First-principles data

PBEsol predicts that CuMn2BiSe4 [Cm] (uniaxial strain ε = -1% along [010]) has a lattice parameter a of 14.02 Å, a b-axis length of 4.079 Å, a lattice parameter c of 6.682 Å, a crystal density of 6.080 g/cm3, an average nearest-neighbor distance of 2.454 Å and a shortest center-to-vertex distance in the Cu coordination polyhedron of 2.384 Å. PBEsol gives cubic BaTiO3 [Pm-3m] a mean atomic volume of 13 Å³/atom. Experiment gives BaTiO3 (Pm-3m) a volume of 12.89 Å³/atom (diffraction).